Computed values

Compound & Symmetry & System & Functional & Remark & Result & observed \\
\hline
cubic CoCu$_{2}$ & #225 & (110) face, 7.8-Å-thick slab & PBEsol & - & density of states within about 0.2 eV of the Fermi level 1.633 states/eV per atom; spin polarisation near the Fermi level -81.40 %; largest spin moment on one atom 1.856 μB & - \\
AlH3 & R-3c & (11-20) surface, 4.5 Å film & AM05 & - & ionization energy 6.1 eV & - \\
monoclinic TiMoN$_{2}$ & #12 & - & r2SCAN & - & density of states within about 0.4 eV of the Fermi level 0.364 states/eV per atom & - \\
3C-SiC & - & - & PBE & doubtful: it includes the strain energy of another functional's geometry & energy of mixing from C and Si in the Fd-3m structure -271.6 meV/atom & - \\
orthorhombic Ga$_{2}$AlAs$_{3}$ & #36 & (010) face, 10.4-Å-thick slab & LDA & doubtful: it includes the strain energy of another functional's geometry & surface energy 0.7 J/m2 & - \\
tetragonal BaZnPF & #129 & - & HSE06@PBE & - & calculated band gap 1.2 eV & - \\
monoclinic AgAuNi$_{4}$Sn$_{4}$ & #6 & - & MACE-MPA-0 (machine-learned potential) & - & energy of formation -0.2 eV/atom & - \\
orthorhombic Nb$_{3}$CN$_{2}$ & #38 & (010) face, 4.6-Å-thick slab & r2SCAN & - & work function 4.1 eV & - \\
orthorhombic Rb$_{2}$K$_{2}$SeS$_{4}$ & #35 & - & PBE & doubtful & hole mass (harmonic mean over directions) 4.481 m_e & - \\
TiAlO3 & R-3 & Zr substituting for Ti, 1 in 8 & HSE03 & - & net spin moment of the cell 8 μB; largest spin moment on one atom 0.898 μB & - \\
monoclinic W$_{3}$Mo$_{2}$ & #12 & (110) face, 4.2-Å-thick slab & PBE & - & work function 4.2 eV & - \\
tetragonal MoGeSi & #107 & (110) face, 6.9-Å-thick slab & PBE & - & work function 4.2 eV & - \\
trigonal In$_{2}$AlNP$_{2}$ & #156 & - & PBEsol & - & lattice constant a 3.841 Å; lattice constant c 9.514 Å & - \\
orthorhombic TaSb$_{3}$O$_{8}$F$_{4}$ & #69 & - & SevenNet-0 (machine-learned potential) & - & volume 15 Å³/atom & - \\
trigonal CoNi$_{2}$Al$_{3}$ & #164 & (10-10) face, 7.0-Å-thick slab & EAM (force field) & - & surface energy 2.6 J/m2 & - \\
wurtzite ZnS & #186 & Br-on-S substitution, -0.5% equibiaxial strain parallel to (0001), Br doping level 5.56% & PBE & - & calculated widest gap near the Fermi level 1.974 eV; calculated gap between filled and empty levels 0.000 eV & undoped ZnS (2H, P63mc): band gap = 3.91 eV (2 K, gap at Gamma) \\
trigonal V$_{2}$Mn & #164 & - & PBE & - & density of states within about 0.4 eV of the Fermi level 0.823 states/eV per atom & - \\
hexagonal Nb$_{3}$S$_{4}$ & #176 & (0001) face, 8.4-Å-thick slab & r2SCAN & - & work function 4.4 eV & - \\
monoclinic Mo$_{4}$Se$_{5}$S$_{3}$ & #8 & two-dimensional (2D) nanosheet, 2-layer-thick film & LDA & doubtful & ionization energy 5.4 eV & - \\
tetragonal Ga$_{2}$AlP$_{3}$ & #119 & (100) face, 7.7-Å-thick slab & HSE06@PBE & - & ionization energy 6.0 eV & - \\
orthorhombic GeSi$_{2}$C$_{2}$Sn & #44 & (100) face, 7.8-Å-thick slab & SevenNet-l3i5 (machine-learned potential) & - & surface energy 1.3 J/m2 & - \\
ReMo2S5Se & - & isolated sheet & PBEsol & - & energy of formation -0.7 eV/atom & - \\
hexagonal TaNb$_{4}$N$_{5}$ & #187 & neutral N vacancy (site 2 of 3), 40-atom supercell, referenced to the pure elements & PBE & - & defect formation energy 4.4 eV & - \\
hcp Y & #194 & (10-10) face, 15.6-Å-thick slab & r2SCAN & doubtful: it includes the strain energy of another functional's geometry & surface energy 1.0 J/m2 & - \\
lithium niobate-type TiFeO$_{3}$ & - & neutral Fe vacancy, 40 atoms per supercell & PBE & - & mean outward shift of the defect site's first shell of neighbours 0.134 Å; largest shift of a host atom 0.185 Å & - \\
ε-FeSi & - & (001) face, 4.4-Å-thick slab & PBEsol & doubtful & work function 4.7 eV & - \\
cubic CaSr$_{3}$ & #221 & (111) face, 3.4-Å-thick slab & PBE & - & mean distance to the nearest neighbour 4.176 Å; distance between the film's outermost nuclei 0.000 Å; shortest distance between two atoms 4.176 Å & - \\
trigonal HfSnS$_{4}$ & #156 & As-on-S substitution (site 4 of 4), dopant: As, 6.25% & PBEsol & doubtful & net spin moment of the cell 0.374 μB; largest spin moment on one atom 0.196 μB & - \\
cubic VMn & #221 & - & PET-MAD-S 1.6 (machine-learned potential) & - & volume 12 Å³/atom & volume = 12.19 Å³/atom (diffraction) \\
L10 CuPd & #123 & - & PW91 & - & calculated band gap 0.0 eV & CuPd (Pm-3m): band gap = 0 eV (metallic, no gap) \\
cubic BaSrMgWO$_{6}$ & #216 & - & BLYP & - & shear modulus (Hill average) 70.49 GPa; Young's modulus (Hill average) 176.6 GPa & - \\
trigonal NbWS$_{3}$Te & #156 & neutral W-on-Nb antisite defect, biaxially strained by +0.8% in the (0001) plane (ordered-cell indices), supercell of 24 atoms & PBE & doubtful & density of states within about 0.4 eV of the Fermi level 0.336 states/eV per atom & - \\